Computed values

Within r2SCAN+rVV10, Zn2GeSe4 (space group I-42m) is found to have a density of 5.14 g/cm³, an energy above competing phases of 5 meV/atom and a cohesive energy of 3.20 eV/atom.
Within MPB, on r2SCAN+rVV10 with the gap of HSE06, Bi(N3)3 (space group P-1) is found to have a shortest wavelength at which a waveguide's dispersion is anomalous of 748 nm.
BaSiP2 (space group C2/c) was studied in r2SCAN+rVV10, where its net magnetic moment equals 0.0 μB/atom.
Y2NS (space group R-3m) was studied in r2SCANh, where its density equals 5.26 g/cm³ and its energy above competing phases equals 10 meV/atom.
Within r2SCAN, the (10-13) surface of HfDyB4 (space group P6/mmm) is found to have a work function of 3.1 eV.
Al10ZnO16 (space group R3m) was studied in Boltzmann equation in r2SCAN, where its share of the lattice thermal conductivity that is tunnelling between modes at 300 K by the Boltzmann equation in r2SCAN equals 6.38 %, its ratio of the best direction's lattice thermal conductivity to the worst's at 300 K by the Boltzmann equation in r2SCAN equals 1.00, its lattice thermal conductivity in its worst direction at 300 K by the Boltzmann equation in r2SCAN equals 21.97 W/(m K), its mean width of the phonons, as a share of their frequency, at 300 K by the Boltzmann equation in r2SCAN equals 0.78 % and its mean lattice thermal conductivity in r2SCAN at 300 K equals 22.0 W/(m K).
Within r2SCAN, SrLa4Ni6In11 (space group Cmmm) is found to have a resistivity at 300 K of a square wire 8 nm wide in r2SCAN, with any correction for spin-orbit coupling of 38.9 μΩ cm, a Drude lifetime of the electrons at 300 K of 19.3 fs, a phonon-limited resistivity at 77 K by Ziman's formula in r2SCAN, with any correction for spin-orbit coupling of 9.63 μΩ cm, a plasma energy in r2SCAN of 2.25 eV, a rise of the phonon-limited resistivity with temperature at 300 K in r2SCAN, with any correction for spin-orbit coupling of 0.348 % per K and a ratio of the highest to the lowest resistivity by direction in r2SCAN, with any correction for spin-orbit coupling of 4.77.
Within r2SCAN, Zr8N5 (space group R-3m) (spin-orbit: if heavy) is found to have a phonon-limited resistivity at 300 K along the best direction in r2SCAN, with any correction for spin-orbit coupling of 43.04 μΩ cm, a ratio of the highest to the lowest resistivity by direction in r2SCAN, with any correction for spin-orbit coupling of 1.92, a phonon-limited resistivity at 77 K by Ziman's formula in r2SCAN, with any correction for spin-orbit coupling of 5.42 μΩ cm, a rise of the phonon-limited resistivity with temperature at 300 K in r2SCAN, with any correction for spin-orbit coupling of 0.414 % per K, a Drude lifetime of the electrons at 300 K in r2SCAN, with any correction for spin-orbit coupling of 7.5 fs and a plasma energy in r2SCAN, with any correction for spin-orbit coupling of 3.57 eV.
Within G0W0 with spin-orbit coupling, Pb2YSbO6 (space group C2/c) is found to have a theoretical band gap of 4.1 eV.
Within r2SCAN, the (103) surface of Th3Si2S (space group Immm) is found to have a surface energy of 0.9 J/m2.
spinel ZnGa2O4 (space group Fd-3m) was studied in HSE06, where its net magnetic moment equals 0.0 μB/atom.
NiNb2As (space group P21/m) was studied in r2SCAN, where its density equals 8.63 g/cm³, its energy above competing phases equals 3 meV/atom, its cohesive energy equals 5.62 eV/atom and its states at Fermi level equals 0.58 per eV per atom.
As2Te2S (space group R-3m) was studied in r2SCAN+D4, where its formation energy equals 0.0 eV/atom.
In3MgSr (space group I-4m2) was studied in r2SCAN, where its phonon-limited resistivity at 300 K along the best direction in r2SCAN equals 15.58 μΩ cm.
Within r2SCAN, Ce5Si3 (space group P63/mcm) is found to have a net magnetic moment of 1.0 μB/atom.
Within HSE06, TbNaO2 (space group I41/amd) (remark: 4f levels left out) is found to have a theoretical least direct gap of 5.64 eV and a theoretical band gap with spin-orbit coupling of 5.57 eV.
Within r2SCANh, LiPN2 (space group I-42d) is found to have a volume of 9 Å³/atom. When it is measured, the volume is 9.31 Å³/atom (diffraction).
Within r2SCAN, InYS3 (space group Pnma) is found to have a bulk modulus of 77 GPa.
The (001) surface of Al16Pd3Y4 (space group P4/mmm) was studied in PBEsol, where its surface energy equals 1.2 J/m2.
ZnCs4P2 (space group R-3m) was studied in AMSET without the carriers' screening of phonons (r2SCAN's bands fitted to HSE06's, with spin-orbit coupling), where its share of polar phonons in the pure crystal's scattering of holes at 600 K equals 97 %, its ratio of the best axis's peak power factor with holes at 600 K by AMSET to the worst axis's at that doping equals 1.4, its peak power factor with holes at 600 K by AMSET along the best axis equals 1.8 μW/(cm K²), its conductivity with 10¹⁹ holes per cm³ at 600 K by AMSET equals 1 S/cm and its mobility with 10¹⁹ holes per cm³ at 600 K by AMSET equals 1 cm²/(V s).
half-Heusler IrZrAs (space group F-43m) was studied in r2SCAN, where its lattice thermal conductivity in its best direction at 300 K by the Boltzmann equation in r2SCAN equals 12.48 W/(m K).
Within r2SCAN, UCa2SrN4 (space group Fmm2) is found to have a net magnetic moment of 0.0 μB/atom.
Within r2SCAN, Ti2Ge (space group P63/mmc) is found to have a bulk modulus of 137 GPa.
Within PBEsol, Sc4CP2 (space group Pbam) is found to have a volume of 17 Å³/atom.
Within r2SCAN, on the structure from HSE06, Ti2CaBaO6 (space group Amm2) is found to have an electronic permittivity in r2SCAN of 4.70.
Within derived from AMSET without the carriers' screening of phonons (r2SCAN's bands fitted to HSE06's, with spin-orbit coupling), and from the phonons' Boltzmann equation (r2SCAN+rVV10), KCsTe (space group P4/nmm) is found to have a peak figure of merit with holes at 600 K for the lattice scaled from 300 K of 0.128.
Within r2SCAN, the (112) surface of CuNiSc (space group Pnma) (spin polarization neglected) is found to have a work function of 4.0 eV.
Within HSE06, CuGeAsS (space group R3m) is found to have a highest vibration at Γ, without the longitudinal shift, in HSE06 of 406 cm⁻¹, a strength of the strongest infrared line in HSE06 of 260 km/mol per formula unit, a strength per volume of all the infrared lines in HSE06 of 7.54 km/mol per Å³ and a share of the strongest infrared line in the strength of all, in HSE06 of 42 %.
Within r2SCAN, ErYAl2O6 (space group Pmc21) (remark: 4f moments left out) is found to have a net magnetic moment of 0.0 μB/atom.
Nb3Li3TeO12 (space group R3) was studied in r2SCAN, where its formation energy equals -2.4 eV/atom.
Mg4VO5 (space group C2/m) was studied in r2SCAN+U, with HSE06's ε∞, where its static dielectric constant equals 10.
Within r2SCAN, Pt2Ho5Te2 (space group Cmcm) (temperature: 300) (remark: without scattering by electrons; metallic, and in good metals electrons carry most of the heat; the lattice part leaves out scattering by electrons, so may be too high) is found to have a lattice thermal conductivity in its best direction at 300 K by the Boltzmann equation in r2SCAN of 0.63 W/(m K), a mean lattice thermal conductivity with one isotope of each element at 300 K by the Boltzmann equation in r2SCAN of 0.50 W/(m K), a lattice thermal conductivity along a at 300 K by the Boltzmann equation in r2SCAN of 0.63 W/(m K), a lattice thermal conductivity along b at 300 K by the Boltzmann equation in r2SCAN of 0.45 W/(m K) and a lattice thermal conductivity along c at 300 K by the Boltzmann equation in r2SCAN of 0.41 W/(m K).